{"compound": "thiospinel MnCr₂S₄", "method": "DFT-HSE06", "remark": "not the ground state", "net magnetic moment μ [Bohr magnetons per atom]": 1.6, "experiment": "saturation moment per atom = 0.1757 μB (single crystal, 1.8 K, SQUID magnetometry)"}
{"compound": "Co3In2Bi2", "space_group": "C2/m", "method": "DFT (LDA)", "net magnetic moment μ [Bohr magnetons per atom]": 0.4}
{"compound": "TiFeCoPt", "space_group": "No. 99", "method": "WC", "net magnetic moment μ [Bohr magnetons per atom]": 0.8}
{"compound": "thortveitite-type Mn₂P₂O₇", "system": "+1% biaxial strain in the (100) plane", "method": "DFT (LDA)", "net magnetic moment μ [Bohr magnetons per atom]": 0.9}